Calculations on Pb$_{2}$HfTiO$_{6}$ [Fm$\bar{3}$m] with GGA-PBEsol (remark: doubtful) yield a CBM effective mass of 0.76 m0.

With GGA-PBEsol, we obtain for BiAlO$_{3}$ [R$\bar{3}$c] (pressurized to 2 GPa) a V/N of 11 Å3/atom.

Calculations on KBr [F-43m] with BLYP (remark: without LO-TO splitting) yield a highest Γ-point phonon frequency of 108 1/cm. When KBr (Fm-3m) is measured, the highest zone-centre phonon is 115 cm⁻¹ (film, far-infrared transmission).

With LDA, we obtain for InAsO$_{4}$ [P3$_{1}$21] (+0.8% (0001) biaxial strain) a CBM effective mass of 0.39 m0.

With GGA-PBE, we obtain for MnFe$_{4}$Pt$_{2}$Ni$_{3}$ [P4mm] a density of states within about 0.2 eV of the Fermi energy of 0.800 states/eV per atom, a near-E$_{F}$ spin polarization of -49.73 % and a largest single-site spin moment (m$_{max}$) of 3.440 μB.

With GGA-PBEsol, we obtain for Nb3MoO6 [R3] a V/N of 11 Å3/atom.

Calculations on ordered Ge$_{0.9}$Si$_{0.1}$ [R3m] with r2SCAN+rVV10 (remark: doubtful) yield a CBM effective mass of 0.05 m0.

Calculations on Fe2Co3Ni3 [P4mm] (+0.5% uniaxial strain along [001]) with GGA-PBEsol yield a V/N of 11 Å3/atom.

Calculations on Hf2WSiC4 [P3m1] (at 6 GPa) with r²SCAN yield a cell length a of 3.339 Å, a c lattice constant of 11.02 Å, a volumetric mass density of 9.628 g/cm³, a ⟨d$_{NN}$⟩ of 1.984 Å, a shortest Si–neighbor distance in the first coordination shell of 1.887 Å and a first-shell Si bond distance (max.) of 1.988 Å.

With GGA-PBEsol, we obtain for InGaAlSb$_{3}$ [Cm] (starting from monoclinic Cm structure 2) a V/N of 31 Å3/atom.

With MACE-MPA-0 (machine-learned potential), we obtain for In$_{2}$AlGaAs$_{4}$ [P3m1] (pressurized to 6 GPa) a V/N of 24 Å3/atom.

With GGA-PBE, we obtain for Sn4SeSTe2 [P2/m] a V/N of 30 Å3/atom.